{"formula": "antifluorite K2Se", "sg": "Fm-3m, #225", "case": "+3% biaxial strain in the (001) plane", "xc": "DFT (LDA)", "average volume per atom [A^3/atom]": 36.1, "experimental value": "unstrained K2Se (Fm-3m): volume = 37.69 Å³/atom (diffraction)"}
{"formula": "ordered Ta0.5Nb0.5C", "sg": "Cm, #8", "xc": "DFT (PBE)", "average volume per atom [A^3/atom]": 11.6}
{"formula": "LuLaTa2O8", "sg": "P2, #3", "xc": "DFT (PBEsol)", "average volume per atom [A^3/atom]": 12.6}
{"formula": "ZrTi2NbSi8", "sg": "Pm, #6", "case": "-2% uniaxial strain along [100]", "xc": "DFT (PBE)", "average volume per atom [A^3/atom]": 15.0}
{"formula": "rock-salt ScN", "case": "-1.2% uniaxial strain along [110]", "xc": "SCAN", "average volume per atom [A^3/atom]": 11.3, "experimental value": "unstrained ScN (Fm-3m): volume = 10.94 Å³/atom (diffraction)"}
{"formula": "VSe2", "sg": "P-3m1, #164", "xc": "PBE+D3(BJ)", "remark": "not the ground state", "average volume per atom [A^3/atom]": 18.8}
{"formula": "rock-salt CaO", "case": "at 4 GPa", "xc": "rigid-ion Morse (force field)", "average volume per atom [A^3/atom]": 13.2, "experimental value": "CaO (Fm-3m) at ambient pressure: volume = 13.95 Å³/atom (298 K, diffraction)"}
{"formula": "BaNi4PbSi2", "sg": "P-6m2", "xc": "DFT (PBEsol)", "average volume per atom [A^3/atom]": 16.9}
{"formula": "SrCo2As2", "sg": "I4/mmm, #139", "xc": "MACE-MPA-0 (machine-learned potential)", "average volume per atom [A^3/atom]": 18.4}
{"formula": "PC2N", "sg": "P2221, #17", "xc": "DFT (PBEsol)", "average volume per atom [A^3/atom]": 7.5}
{"formula": "PbCdSTe", "sg": "R3m, #160", "xc": "DFT (PBE)", "average volume per atom [A^3/atom]": 27.7}
{"formula": "Cd4ZnSeS4", "sg": "Cm", "case": "-2.4% uniaxial strain along [010]", "xc": "SevenNet-l3i5 (machine-learned potential)", "average volume per atom [A^3/atom]": 25.3}